Computed values

When the (11-20) surface of LaPdGaAl in R3m (4.2 Å film) is calculated with DFT-PBEsol, the electronic DOS in a window of about ±0.2 eV centered on the Fermi energy is 1.216 states/eV per atom.
When Ag2WSe4 in I-42m is calculated with r2SCAN+rVV10, the unit cell dimension a is 5.991 Å, the length of lattice vector c is 10.38 Å, the mass per unit volume is 6.379 g/cm³, the average distance from each atom to its closest neighbor is 2.439 Å and the average layer spacing d_avg is 5.188 Å.
When a neutral K vacancy in K2LaRuO6 in Fm-3m (30-atom simulation cell) is calculated with MS-PBEl, the electronic DOS in a window of about ±0.4 eV centered on the Fermi energy is 0.453 states/eV per atom.
When NiTa2Se6 in C2/m is calculated with HSE06+D3(BJ) (remark: doubtful: it includes the strain energy of another functional's geometry), the formation enthalpy is -0.8 eV per atom.
When the (1 0 0) surface of VAlO3 in P21/m (4.9 Å thin film) is calculated with PBEsol+U (remark: not the ground state), the ionization potential (IP) is 5.3 eV.
We ran DFT-r2SCAN on a neutral Al vacancy (next to 10 Al and 2 Cr) in CrAl8 in I4/mmm (27-atom simulation cell) and found that its electronic DOS in a window of about ±0.4 eV centered on the Fermi energy is 0.429 states/eV per atom and its highest spin magnetic moment among all atomic sites is 3.174 μB.
When Al4N2PAs in Cm is calculated with DFT-r2SCAN, the unit cell dimension a is 6.049 Å, the length of lattice vector b is 3.482 Å, the length of lattice vector c is 11.90 Å, the mass per unit volume is 3.249 g/cm³, the average distance from each atom to its closest neighbor is 2.036 Å and the mean interatomic distance between arsenic and its 4 nearest neighbouring atoms is 2.344 Å.
When a substitutional Te impurity at the As site in ordered BaAgAs0.5Sb0.5 in P-6m2 (substitution level 1/4) is calculated with rMS-RPBEl, the substitution energy E_sub is -0.2 eV.
We ran DD-PBE0 on a substitutional S impurity at the O site (1-fold site) in Bi2TiO5 in Cmc21 (substitution level 1/20) and found that its calculated widest DOS gap near the Fermi level EF is 3.982 eV and its calculated gap between the highest occupied and lowest unoccupied levels is 3.982 eV.
When the (11-20) surface of ordered Hf2CSi0.5Ge0.5 in P-6m2 (8.1 Å thin film) is calculated with DFT-PBEsol, the electronic DOS in a window of about ±0.2 eV centered on the Fermi energy is 0.515 states/eV per atom.
We ran r2SCAN+D3(BJ) on a sheet of Ta2W2O11 in R-3m (1 layer) and found that its cleaving energy is 0.6 J m⁻².
When an isolated sheet of GdSI in Pmmn (layer count 1) is calculated with HSEsol, the conduction band minimum below the vacuum level is 3.9 eV.
We ran DFT-PBEsol on CrSi2 in Fddd and found that its volume is 12 Å³/atom. Measurements on CrSi2 (P6422) find a volume of 12.02 Å³/atom (diffraction).
When a neutral Mg vacancy (site 3 of 3) in CaMg6VO8 in P4/mmm (32-atom simulation cell) is calculated with DFT-HSE06, the calculated widest DOS gap near the Fermi level EF is 2.943 eV, the calculated gap between the highest occupied and lowest unoccupied levels is 2.943 eV, the net spin magnetisation per cell is 4 μB and the highest spin magnetic moment among all atomic sites is 1.623 μB.
We ran DFT-r2SCAN on a substitutional Sn impurity at the Si site in alpha-quartz SiO2 (substitution level 1/9) and found that its calculated widest DOS gap near the Fermi level EF is 4.897 eV and its calculated gap between the highest occupied and lowest unoccupied levels is 4.897 eV. Experimentally, undoped SiO2 (quartz, P3121) has a band gap of 9.0 eV (approximate).
When O substituting for F (site 1 of 2) in a sheet of PdTaF6 (1 in 24) is calculated with DFT-r2SCAN, the substitution energy E_sub is 1.0 eV.